## BaPdPb2Sn (space group I4mm)
r²SCAN results
volume per atom: 29.1 Å³/atom

## Cu2Au6Al (space group P42/mnm)
r²SCAN results
absolute value of the nuclear quadrupole coupling constant of aluminum: 2.99 MHz
highest nuclear quadrupole resonance frequency of aluminum: 0.898 MHz

## C18H26Mo4N6O14 (space group P-1)
r2SCAN+rVV10 shifted to the HSE06 gap results
direct absorption onset at α = 1 μm⁻¹: 4.34 eV
calculated absorption onset relative to the band gap: 0.51 eV
direct absorption onset at α = 10 μm⁻¹: 4.95 eV
optical absorption coefficient for vertical transitions at a wavelength of 589 nm: 0.00 per μm
ideal PCE at 0.5 μm absorber thickness (direct transitions only): 0.0 %

## YScCuZn (space group F-43m)
r²SCAN results
ε2^inter(0.5 eV): 41
ε2^inter(0.75 eV): 26
ε2^inter(1 eV): 18
ε2^inter(1.25 eV): 14
ε2^inter(1.5 eV): 15
ε2^inter(2 eV): 10

## Y4CP (space group C2/c)
r2SCAN+rVV10 results
density of states at the Fermi level: 0.55 per eV per atom

## Cu2InVSe4 (space group Ama2)
r²SCAN results
average Bader volume of Cu: 14.3 Å3
average Bader volume of In: 32.8 Å3
average Bader volume of V: 10.3 Å3
average Bader volume of Se: 31.7 Å3

## Sc4GaAl3 (space group R-3m)
r²SCAN results
real part of the dielectric function at 633 nm: -2.0
imaginary part of the dielectric constant at a wavelength of 633 nm: 30

## Ti3Mn4Ge4 (space group Immm)
r²SCAN results
E_form: -0.38 eV atom⁻¹

## K2NiCl6 (space group Fm-3m)
r2SCAN+U+rVV10 results
electron effective mass m*: 0.76 m0

## Na3WF7 (space group Cm)
r2SCAN+U results
magnitude of the W spin magnetic moment with spin-orbit coupling: 0.96 μB
total spin magnetic moment with spin-orbit coupling: 1.97 μB per formula unit

## C8H12N2O2 (space group P21/c)
r2SCAN+rVV10 results
volume per atom: 8.1 Å³/atom
measured: volume = 8.44 Å³/atom (120 K, diffraction)

## FeRh4Si2 (space group R-3m)
r²SCAN results
volume per atom: 13.6 Å³/atom

## SrRh2Sn2 (space group P4/nmm)
r²SCAN results
remark: metallic, and in good metals electrons carry most of the heat
electronic thermal conductivity LσT at 300 K (Wiedemann–Franz): 20 W/(m·K)
K/μ: 3.26
longitudinal acoustic velocity: 4.20 km s⁻¹
transverse speed of sound: 1.96 km s⁻¹
average acoustic velocity: 2.21 km s⁻¹
Debye temperature θD: 234 K
theoretical minimum κL: 0.57 W/(m·K)

## Pd2AuTe3 (space group P-3m1)
r²SCAN results
ε2^inter(0.5 eV): 49
ε2^inter(0.75 eV): 43
ε2^inter(1 eV): 46
ε2^inter(1.25 eV): 45
ε2^inter(1.5 eV): 48
ε2^inter(2 eV): 28

## AgSb2TeS3 (space group R-3m)
HSE06 results
calculated band gap including spin-orbit coupling: 0.00 eV

## NaCuRe2O8 (space group C2/m)
r²SCAN results
energy offset between the first and second valence bands: 1.02 eV

## Ca2AlWO6 (space group P21/c)
r2SCAN+U results
average Bader volume of Ca: 11.2 Å3
average Bader volume of Al: 3.2 Å3
average Bader volume of W: 9.4 Å3
average Bader volume of O: 12.5 Å3

## HfPdGe (space group P-62m)
r²SCAN results
E_form: -0.82 eV atom⁻¹

## IrIn3 (space group Pnma)
r²SCAN results
bulk modulus B: 107 GPa

## Pt2CuSn (space group P4/mmm)
r²SCAN results
worst-axis ρ0λ: 16.4 ×10⁻¹⁶ Ω m²

## Rb2TiSe3 (space group Cmcm)
r2SCAN+rVV10 results
electron DOS effective mass: 2.8 m0
effective density of states at the conduction band edge at 300 K: 1.2e+20 cm⁻³
gap to the next-higher conduction band: 0.63 eV
hole mass: 0.58 m0
mdh*: 1.8 m0
Nv at 300 K: 6.2e+19 cm⁻³

## CaThV2O8 (space group I-4m2)
r²SCAN results
electron DOS effective mass: 1.4 m0
effective density of states at the conduction band edge at 300 K: 3.9e+19 cm⁻³
gap to the next-higher conduction band: 0.51 eV
hole mass: 3.9 m0
mdh*: 7.9 m0
Nv at 300 K: 5.6e+20 cm⁻³

## La3Pt (space group Pnma)
r²SCAN results
ε2^inter(3 eV): 6.6
ε2^inter(5 eV): 6.0

## Ta5WAs2 (space group Immm)
r²SCAN results
closest Ta–As contact distance: 2.63 Å
closest Ta–W contact distance: 2.78 Å